With PET-MAD-S 1.6 (machine-learned potential), we obtain for YScAlN$_{3}$ (C2/m, #12) a S-wave velocity of the polycrystalline material of 3.731 km/s and an elastic-constant Debye temperature T$_{D}$ of 551.3 K.
With GGA-PBEsol, we obtain for Y2ScInN4 (P2/m) a S-wave velocity of the polycrystalline material of 4.209 km/s and an elastic-constant Debye temperature T$_{D}$ of 589.9 K.
Calculations on silicon carbide (P3m1, #156) with PET-OMAD-S (machine-learned potential) yield a S-wave velocity of the polycrystalline material of 7.426 km/s and an elastic-constant Debye temperature T$_{D}$ of 1117 K. Measurements on SiC (3C, F-43m) find a Debye temperature of 1200 K (300 K). Measurements on SiC (phase not stated) find a transverse speed of sound of 7.27 km/s (approximate).
Calculations on ZrHf3O8 (I-42d) with MACE-MPA-0 (machine-learned potential) yield a S-wave velocity of the polycrystalline material of 2.425 km/s and an elastic-constant Debye temperature T$_{D}$ of 334.7 K.
With GGA-PBEsol, we obtain for rock-salt gallium nitride (Fm-3m, #225) a S-wave velocity of the polycrystalline material of 4.559 km/s and an elastic-constant Debye temperature T$_{D}$ of 712.0 K. As measured, GaN (P63mc) has a transverse speed of sound of 4.444 km/s (single crystal, average of measured single-crystal elastic constants). As measured, GaN (wurtzite, P63mc) has a Debye temperature of 600 K.
With r²SCAN, we obtain for TaMo (Cmmm, #65) a S-wave velocity of the polycrystalline material of 2.403 km/s and an elastic-constant Debye temperature T$_{D}$ of 314.8 K.
Calculations on PdMg (P4/mmm, #123) with GGA-PBEsol yield a S-wave velocity of the polycrystalline material of 2.362 km/s and an elastic-constant Debye temperature T$_{D}$ of 316.7 K.
With GGA-PBEsol, we obtain for GaAl2P3 (I-4m2) a S-wave velocity of the polycrystalline material of 4.034 km/s and an elastic-constant Debye temperature T$_{D}$ of 489.2 K.
With r²SCAN, we obtain for Nb2S5 (Pmmn) a S-wave velocity of the polycrystalline material of 1.450 km/s and an elastic-constant Debye temperature T$_{D}$ of 157.6 K.
With GGA-PBE, we obtain for InGaAlAs$_{3}$ (Imm2, #44) a S-wave velocity of the polycrystalline material of 2.678 km/s and an elastic-constant Debye temperature T$_{D}$ of 300.9 K.
With GGA-PBEsol, we obtain for CdAl (R-3m) a S-wave velocity of the polycrystalline material of 1.741 km/s and an elastic-constant Debye temperature T$_{D}$ of 219.2 K.
With GGA-PBEsol, we obtain for ZrTa (Cmmm, #65) a S-wave velocity of the polycrystalline material of 1.697 km/s and an elastic-constant Debye temperature T$_{D}$ of 212.4 K.
With PET-MAD-S 1.6 (machine-learned potential), we obtain for ZrNbN$_{2}$ (P-3m1, #164) a S-wave velocity of the polycrystalline material of 3.663 km/s and an elastic-constant Debye temperature T$_{D}$ of 540.3 K.
Calculations on Ga$_{2}$Al$_{2}$N$_{3}$P (Pm, #6) with GGA-PBEsol yield a S-wave velocity of the polycrystalline material of 4.403 km/s and an elastic-constant Debye temperature T$_{D}$ of 623.1 K.
Calculations on TaNb$_{2}$W$_{3}$ (P1, #1) with PET-OMat-S (machine-learned potential) yield a S-wave velocity of the polycrystalline material of 2.122 km/s and an elastic-constant Debye temperature T$_{D}$ of 276.1 K.
With GGA-PBEsol, we obtain for Ga$_{2}$AlP$_{3}$ (I-4m2, #119) a S-wave velocity of the polycrystalline material of 3.773 km/s and an elastic-constant Debye temperature T$_{D}$ of 455.6 K.
Calculations on lithium selenate (Cmcm, #63) with GGA-PBEsol yield a S-wave velocity of the polycrystalline material of 2.729 km/s and an elastic-constant Debye temperature T$_{D}$ of 409.7 K.
With GFN1-xTB (tight binding), we obtain for B$_{3}$N$_{2}$P (Cm, #8) a S-wave velocity of the polycrystalline material of 5.976 km/s and an elastic-constant Debye temperature T$_{D}$ of 931.4 K.
With GGA-PBEsol, we obtain for Sn$_{2}$CGe (P-4m2, #115) a S-wave velocity of the polycrystalline material of 2.477 km/s and an elastic-constant Debye temperature T$_{D}$ of 295.2 K.
With GGA-PBEsol, we obtain for SrTaNO$_{2}$ (Pmc2$_{1}$, #26) a S-wave velocity of the polycrystalline material of 3.429 km/s and an elastic-constant Debye temperature T$_{D}$ of 482.1 K.
With r²SCAN, we obtain for B$_{6}$N$_{5}$P (Cm, #8) a S-wave velocity of the polycrystalline material of 9.514 km/s and an elastic-constant Debye temperature T$_{D}$ of 1638 K.
With SevenNet-0 (machine-learned potential), we obtain for LiNbS$_{2}$ (P3m1, #156) a S-wave velocity of the polycrystalline material of 2.377 km/s and an elastic-constant Debye temperature T$_{D}$ of 314.1 K.
With GGA-PBEsol, we obtain for LiAgH2 (Pmn21) a S-wave velocity of the polycrystalline material of 2.176 km/s and an elastic-constant Debye temperature T$_{D}$ of 334.3 K.
With PET-OMat-S (machine-learned potential), we obtain for YScN$_{2}$ (Imma, #74) a S-wave velocity of the polycrystalline material of 5.034 km/s and an elastic-constant Debye temperature T$_{D}$ of 700.3 K.
With GGA-PBEsol, we obtain for CdBeSSe (Pmm2, #25) a S-wave velocity of the polycrystalline material of 2.484 km/s and an elastic-constant Debye temperature T$_{D}$ of 303.2 K.
Calculations on Al$_{2}$GaAs$_{3}$ (I-4m2, #119) with GGA-PBEsol yield a S-wave velocity of the polycrystalline material of 3.098 km/s and an elastic-constant Debye temperature T$_{D}$ of 361.3 K.
Calculations on YAlN2 (C2/m) with GGA-PBEsol yield a S-wave velocity of the polycrystalline material of 4.397 km/s and an elastic-constant Debye temperature T$_{D}$ of 631.3 K.
Calculations on CdZn3SeTe3 (Pmm2) with RPBE yield a S-wave velocity of the polycrystalline material of 1.895 km/s and an elastic-constant Debye temperature T$_{D}$ of 198.7 K.
With GGA-PBE, we obtain for Al$_{3}$As$_{2}$Sb (Imm2, #44) a S-wave velocity of the polycrystalline material of 3.050 km/s and an elastic-constant Debye temperature T$_{D}$ of 342.1 K.
Calculations on pyrite-type iridium oxide with GGA-PBEsol yield a S-wave velocity of the polycrystalline material of 3.443 km/s and an elastic-constant Debye temperature T$_{D}$ of 538.9 K.
Calculations on SnSi$_{2}$C$_{3}$ (Imm2, #44) with GGA-PBEsol yield a S-wave velocity of the polycrystalline material of 5.415 km/s and an elastic-constant Debye temperature T$_{D}$ of 778.6 K.
With PET-OMat-S+D3(BJ) (machine-learned potential), we obtain for TaNbSb$_{2}$ (Cc, #9) a S-wave velocity of the polycrystalline material of 2.517 km/s and an elastic-constant Debye temperature T$_{D}$ of 304.4 K.